Simulation summary

compound	space group	case	functional	remark	formation energy [eV per atom]	measured
Ba3Ir2MnO9	P63/mmc	-	PBE+U	-	-2.21	-
tetragonal CPb3	P-4m2	-	SCAN	doubtful: it includes the strain energy of another functional's geometry	0.85	-
SrZnHf2O6	P4/mmm	-	MACE-MPA-0 (machine-learned potential)	-	-2.84	-
monoclinic SnTiSr2O6	C2/m	-	DFT-PBEsol	doubtful: it includes the strain energy of another functional's geometry	-2.80	-
orthorhombic ordered Ti0.25Zr0.5Hf0.25Si	Pmm2	-	DFT-r2SCAN	doubtful: it includes the strain energy of another functional's geometry	-0.52	-
SnSi7C8	P3m1	-	DFT (LDA)	-	-0.06	-
tetragonal TiSr2N2Cl2	I4/mmm	-	DFT-PBEsol	-	-1.77	-
WMoS4	R3m	-	optB88-vdW	-	-1.18	-
orthorhombic GaPtHf2	Pmmm	-	DFT-PBEsol	-	-0.70	-
CsLuTi2O6	P4/mmm	-	MACE-MPA-0 (machine-learned potential)	-	-2.95	-
monoclinic WNbAsP3	Cm	-	r2SCAN+rVV10	doubtful: it includes the strain energy of another functional's geometry	-0.51	-
cubic ordered Rb0.5K0.5CaF3	Fm-3m	-	SevenNet-l3i5 (machine-learned potential)	-	-3.50	-
orthorhombic VTiSi2	Cmmm	-	PET-MAD-S 1.6 (machine-learned potential)	-	-0.40	-
cubic GaNi2Ru	Fm-3m	-	DFT-PBEsol	-	-0.01	-
tetragonal Ru2Eu2Mg	P4/mbm	-	PBE+U	-	0.26	-
spinel Ga2CdO4	-	-	DFT-PBE	-	-1.63	formation enthalpy -1356 kJ/mol (298 K, Kubaschewski's thermochemical tables)
trigonal Ge3C	P-3m1	-	PET-OMat-S (machine-learned potential)	-	0.52	-
InTlS2-III	-	-	DFT-PBEsol	-	-0.56	-
hexagonal WVSe4	P-6m2	-	PBE+D3(BJ)	-	-0.63	-
monoclinic Y2GeSiO7	Cm	-	DFT-r2SCAN	doubtful: it includes the strain energy of another functional's geometry	-3.16	-
SnGe3	P63mc	-	LAK	doubtful: it includes the strain energy of another functional's geometry	0.07	-
hexagonal ZnZrP	P-62m	-	SevenNet-l3i5 (machine-learned potential)	-	-0.65	-
monoclinic Zn2HgPbTe4	Cm	-	DFT-PBE	-	-0.30	-
trigonal Ge2InSbTe5	P-3m1	P-3m1 order with 0% unlike pairs	rev-vdW-DF2	-	-0.15	-